Calculated properties

Within r2SCAN meta-GGA, a neutral N interstitial in SrPd12 (Immm) (26-atom cell) is found to have a density of states within about 0.4 eV of the Fermi energy of 1.207 states/eV per atom.
Within DFT-LDA, Be substituting for Si in CrB-type ScSi (Cmcm) (8.33% Be) is found to have a density of states within about 0.4 eV of the Fermi energy of 0.564 states/eV per atom.
Within vdW-DF-cx, a sheet of TaMo2S6 (Cm) (1L) (remark: doubtful: it includes the strain energy of another functional's geometry) is found to have a ΔH_f of -1.11 eV per atom.
Ag at the Fe position in Ba2FeWO6 (Fm-3m) (1-in-4 replacement) was studied in r²SCAN+rVV10, where its density of states within about 0.4 eV of the Fermi energy equals 0.191 states/eV per atom, its spin polarisation of the electronic states near the Fermi level equals -83.72 %, its net spin magnetic moment per cell equals 12.96 μ_B and its highest spin magnetic moment among all atomic sites equals 3.847 μ_B.
Within HSE06 hybrid DFT, YNi2Zn (Pmma) is found to have a ΔH_f of -0.39 eV per atom.
Within r2SCAN meta-GGA, a neutral P vacancy in K4PtP2 (R-3m) (28-atom cell) is found to have a density of states within about 0.4 eV of the Fermi energy of 0.671 states/eV per atom.
Within HSE06 hybrid DFT, a neutral vacancy on the C sublattice (site 3 of 6) in Hf2WSi3C6 (P3m1) (relative to the pure elements, supercell of 36 atoms) (remark: doubtful: it includes the strain energy of another functional's geometry) is found to have an energy of formation of 1.86 eV.
Cs at the Ba position in BaHgSnS4 (Ama2) (1-in-4 replacement) was studied in r2SCAN meta-GGA, where its calculated largest spacing between adjacent energy levels near the Fermi level equals 2.339 eV and its calculated E_LUMO − E_HOMO equals 0.000 eV. Measurements on undoped BaHgSnS4 (Ama2) find a band gap of 2.77 eV (powder).
Within DFT-LDA, Pb at the Ga position in K2LiGaAs2 (Cmce) (1-in-4 replacement) (remark: doubtful) is found to have a net spin magnetic moment per cell of 0.355 μ_B and a highest spin magnetic moment among all atomic sites of 0.054 μ_B.
Within DFT (PBEsol), Nb6FeAs2(10-10) (P-62m) (6.1 Å slab) is found to have a work function of 4.26 eV.
Within r2SCAN meta-GGA, Sr at the Ba position in Ba2Au4AlGe3 (P-4m2) (x_Sr = 12.5%) is found to have a lattice constant a of 4.569 Å, a lattice parameter c of 10.76 Å, an average distance from the dopant site to its 16 nearest neighbors of 3.484 Å and a volumetric strain based on volume per atom of -0.822 %.
Within HSE06 hybrid DFT, LaCoO3(100) (Pnma) (8.0 Å slab) (remark: doubtful) is found to have an E_vac − E_CBM of 5.37 eV.